First-principles data

We ran RPBE on a (11-21) slab of SrCdSn [P-62m] (slab: large) and found that its DFT-RPBE adsorption energy E_ads of H is -0.15 eV, its RPBE Ead(CH3) is 0.74 eV and its RPBE-calculated ΔE_ads(H) − ΔE_ads(CH3) is -0.89 eV.

We ran PBEsol ΔSCF, scaled to measurement on La5YSc4Al5SiO23N [C2] (site: La1) and found that its predicted lowest Ce³⁺ 4f → 5d excitation energy is 2.03 eV.

We ran DFT (r2SCAN) on antiperovskite Li3SeF and found that its shear modulus is 41 GPa and its modulus of elasticity in tension is 97 GPa.

When MnW7Se16 [P-6m2] is calculated with r2SCAN+rVV10, the volume per atom is 20.7 Å3/atom.

We ran hybrid DFT (HSE06) on Mg2TeS [P-4m2] and found that its magnetic moment is 0.00 μB per atom.

We ran DFT (r2SCAN) on Y2ThNi2 [Immm] and found that its shear modulus is 32 GPa and its modulus of elasticity in tension is 84 GPa.

When Mo36N19 [C2/m] is calculated with DFT (r2SCAN), the magnetic moment is 0.00 μB per atom.

We ran DFT (r2SCAN) on Sc3ON2 [C2/m] and found that its enthalpy of formation is -2.61 eV/atom.

We ran DFT (PBEsol) on TiTa6CrP8 [Cmm2] and found that its calculated E_gap is 0.00 eV.

When GeRu3Te2 [P63/mmc] is calculated with DFT (r2SCAN), the D_calc is 8.26 g/cc, the energy relative to competing phases is 279 meV atom⁻¹, the cohesive energy is 4.56 eV/atom and the total density of states (TDOS) at EF is 0.92 per eV per atom.

When a (10-1) slab of Co2SiP [P2_1/m] (without spin polarization) is calculated with DFT (r2SCAN), the work function is 5.19 eV.

We ran DFT (r2SCAN) on RbPt2Ge2 [Fmmm] and found that its magnetic moment is 0.00 μB per atom.

When a (01-13) slab of CsNaTl6Sr12O16 [P3m1] is calculated with r2SCAN+rVV10, the surface energy σ is 0.48 J/m2.

When tolbachite (copper(II) chloride) is calculated with HSE06+D3, the magnetic moment is 0.00 μB per atom.

When NiCuP6 [Pn-3] is calculated with DFT (r2SCAN), the D_calc is 4.11 g/cc, the energy relative to competing phases is 84 meV atom⁻¹, the cohesive energy is 3.78 eV/atom and the total density of states (TDOS) at EF is 0.37 per eV per atom.

When B2 rhodium aluminide is calculated with DFT (r2SCAN), the volume per atom is 13.2 Å3/atom.

When Nb14CrB30 [P6/mmm] (without spin polarization) is calculated with DFT (r2SCAN), the D_calc is 6.78 g/cc, the cohesive energy is 6.92 eV/atom and the total density of states (TDOS) at EF is 0.376 per eV per atom.

When Zr5Te6 [P-3m1] is calculated with r2SCAN+rVV10, the shear modulus is 47 GPa and the modulus of elasticity in tension is 118 GPa.

We ran DFT (r2SCAN) on the (210) surface of Cu3AsS4 [Pmn21] and found that its surface energy σ is 0.30 J/m2.

We ran hybrid DFT (HSE06) on 1T-platinum disulfide and found that its calculated minimum direct band gap is 1.42 eV and its calculated band gap with SOC is 0.90 eV. In experiments on it, the band gap is 0.7 eV (powder, quoted from Hulliger).

When Cs2SrCaBr6 [P2_1/c] is calculated with an estimate of Ce³⁺'s light (PBEsol ΔSCF and a learned potential's force constants, scaled to measurement), the predicted energy of the 5d–4f luminescence of Ce³⁺ is 3.51 eV.

We ran DFT (r2SCAN) on the (001) surface of Mg2MnNi2Cu [Cmcm] and found that its work function is 3.48 eV.

We ran r2SCAN+rVV10 on CuIn3Se5 [Pm] and found that its magnetic moment is 0.00 μB per atom.

We ran hybrid DFT (HSE06) on CaHfN2 [P6_3/mmc] and found that its calculated minimum direct band gap is 2.25 eV and its calculated band gap with SOC is 1.65 eV.

When Pd11S2 [P-4m2] is calculated with a learned potential, on slabs that it relaxed and DFT didn't, the ⟨γ⟩_Wulff (MLIP-relaxed slabs, not DFT-relaxed) is 1.27 J/m2, the surface area share of the dominant form in the equilibrium morphology (slabs relaxed by ML potential, not DFT) is 36 %, the Wulff shape flatness (MLIP-relaxed slabs, no DFT relaxation) is 1.66, the Wulff shape elongation (MLIP-relaxed slabs, no DFT relaxation) is 1 and the Wulff shape sphericity (MLIP-relaxed slabs, no DFT relaxation) is 0.91.

We ran r2SCAN+rVV10 on a (010) slab of Nb2Mo3O14 [Imm2] (remark: the crystal distorts in a learned potential) and found that its semilocal ionisation potential IP = E_vac − EV is 8.73 eV and its electron affinity Eea calculated with a semilocal XC functional is 7.09 eV.

When Ag3ThO4 [Pm-3n] is calculated with DFT (r2SCAN), the volume per atom is 14.3 Å3/atom.

When the (103) surface of AcNiGa [P4/nmm] (no spin) is calculated with DFT (r2SCAN), the work function is 2.93 eV.

When Rb6BaCa4Zr3O14 [C2/m] is calculated with an optimally tuned hybrid (PBE-based), the tuned fraction of short-range exact exchange is 26.2 % and the quadratic spread of the Wannier function used to tune the functional is 1.32 Å².

When sodium selenide [P6_3/mmc] is calculated with evGW0 from r2SCAN, the evGW0 direct band gap is 4.06 eV.

When ReCoAu2Al3 [Cmcm] is calculated with DFT (r2SCAN), the D_calc is 11.93 g/cc, the energy relative to competing phases is 112 meV atom⁻¹, the cohesive energy is 4.53 eV/atom and the total density of states (TDOS) at EF is 0.29 per eV per atom.

When Ca2Pd2Sb [Fdd2] is calculated with DFT (r2SCAN), the enthalpy of formation is -0.87 eV/atom.